{"formula": "NiV5", "sg": "No. 194", "case": "in the unit cell of Ta5Ni", "xc": "BLYP", "total magnetic moment per atom [μB/atom]": 0.00}
{"formula": "1T-VSe2", "case": "0.5 GPa", "xc": "r²SCAN+rVV10", "total magnetic moment per atom [μB/atom]": 0.36}
{"formula": "Ti2VSi2C5", "sg": "No. 156", "case": "(11-20) biaxial strain, ε = -1.5%", "xc": "HSE06", "total magnetic moment per atom [μB/atom]": 0.08}
{"formula": "FeMgCl6", "sg": "No. 148", "xc": "PBEsol", "total magnetic moment per atom [μB/atom]": 0.25}
{"formula": "PtPdMnO6", "sg": "No. 163", "case": "spin-polarized, FM", "xc": "r²SCAN+rVV10", "total magnetic moment per atom [μB/atom]": 0.33}
{"formula": "VMnFeGa", "sg": "F-43m", "case": "+2.4% uniaxial strain along [111]", "xc": "rVV10", "total magnetic moment per atom [μB/atom]": 0.24, "experiment": "unstrained VMnFeGa (alloy, disordered L2_1-type Heusler, Fe/Mn mixed 50:50, Fm-3m): saturation moment per atom = 0.23 μB (5 K, isothermal magnetization)"}
{"formula": "Mn2NiIn3", "sg": "P4/mmm", "case": "+3% biaxial strain in the (110) plane, other dimensions held", "xc": "r2SCAN", "total magnetic moment per atom [μB/atom]": 1.18}
{"formula": "Al4Ag3InCo2", "sg": "No. 38", "xc": "HISS", "total magnetic moment per atom [μB/atom]": 0.20}
{"formula": "HfTi2Cr2N5", "sg": "R3m", "xc": "LDA", "total magnetic moment per atom [μB/atom]": 0.43}
{"formula": "BaLaFeTaO6", "sg": "Cm", "xc": "HSE12s", "total magnetic moment per atom [μB/atom]": 0.40}
{"formula": "CrAgKO3", "sg": "No. 63", "xc": "PBE+U", "total magnetic moment per atom [μB/atom]": 0.00}
{"formula": "rock-salt NpN", "xc": "OFR2", "total magnetic moment per atom [μB/atom]": 1.39, "experiment": "saturation moment per atom = 0.7 μB (NaCl type, extrapolated to 0 K)"}
{"formula": "VPt2S3Se3", "sg": "Cm", "case": "on the lattice of SnPt2S3Se3", "xc": "LDA", "total magnetic moment per atom [μB/atom]": 0.13}
{"formula": "NpAl3", "sg": "Pm-3m", "case": "+1.5% uniaxial strain along [110]", "xc": "r2SCAN", "remark": "not the ground state", "total magnetic moment per atom [μB/atom]": 0.90}
{"formula": "CoPdRhZr", "sg": "No. 47", "xc": "r2SCAN", "total magnetic moment per atom [μB/atom]": 0.42}
{"formula": "NiCoCl6", "sg": "No. 162", "xc": "LDA", "total magnetic moment per atom [μB/atom]": 0.12}
{"formula": "CrPbF6", "sg": "No. 225", "xc": "PBEsol", "total magnetic moment per atom [μB/atom]": 0.25}
{"formula": "Ni8Ge", "sg": "No. 139", "xc": "r2SCAN", "total magnetic moment per atom [μB/atom]": 0.44}
{"formula": "Co2Ru2GeSi", "sg": "P4mm", "xc": "WC", "total magnetic moment per atom [μB/atom]": 0.37}
{"formula": "BaIrSiO6", "sg": "P312", "case": "on the lattice of BaIrGeO6", "xc": "TM", "total magnetic moment per atom [μB/atom]": 0.28}
{"formula": "Al4CoIr2", "sg": "No. 123", "xc": "PBEsol+SOC", "total magnetic moment per atom [μB/atom]": 0.07}
{"formula": "Ni3Pd2Co2", "sg": "No. 12", "xc": "vdW-DF", "total magnetic moment per atom [μB/atom]": 0.88}
{"formula": "CoCdOS", "sg": "No. 129", "xc": "PBEsol", "total magnetic moment per atom [μB/atom]": 0.23}
{"formula": "AlV2", "sg": "No. 140", "xc": "LDA", "total magnetic moment per atom [μB/atom]": 0.00}